Calculated properties

Crystal; Symmetry; System; Functional; Remark; Result; lab value
Zr2OsCo; R-3m, #166; +3% biaxial strain in the (110) plane; HISS; not the ground state; "average DOS within approximately ±0.4 eV of the Fermi level 0.382 states/eV per atom; largest single-site spin moment (m_max) 1.877 μ_B"; -
C3F6; P-1, #2; at 1 GPa; HSE06+D3(BJ); -; min. optical phonon freq. at Γ (imag. as negative) 37.42 cm^-1; -
VTi2Pt2S10; P-3m1, #164; on the lattice of VSn2Pt2S10; rev-vdW-DF2; -; largest single-site spin moment (m_max) 1.198 μ_B; -
Al2In4N3As3; Amm2; -; HSE12s+SOC; -; calculated band gap Eg 0.00 eV; -
vacancy-ordered double perovskite Cs2TeBr6; -; -; hybrid DFT (HSE06); -; compression modulus 8 GPa; bulk modulus = 14 GPa (powder, synchrotron X-ray diffraction to 10.3 GPa in neon)
BaCuSi2; Cmcm, #63; -; DFT (PBEsol); -; calculated band gap Eg 0.00 eV; -
Mo2S3; P21/m; +1.5% biaxial strain in the (001) plane; GFN1-xTB (tight binding); doubtful: it relaxed to a cell whose proportions differ from the given one's by over 8%; "average DOS within approximately ±0.2 eV of the Fermi level 0.278 states/eV per atom; energy relative to the unstrained structure 3.896 meV atom⁻¹; average in-plane stress (σxx + σyy)/2 (tensile > 0) 2.192 GPa"; -
SiH3F; P21/c; -; r2SCAN+D3(BJ); -; cell volume per atom 12.6 A^3/atom; -
TaNbO4; R3m; -; HISS+SOC; -; calculated band gap Eg 0.00 eV; -
Fe8Al3; R-3m; spins ferromagnetic; DFT-LDA; -; calculated band gap Eg 0.00 eV; -
CoAl3; P63/mmc, #194; -; DFT-LDA; -; cell volume per atom 13.4 A^3/atom; -
AgAlTiSe4; I-4; -; CAM-B3LYP; -; calculated band gap Eg 4.70 eV; -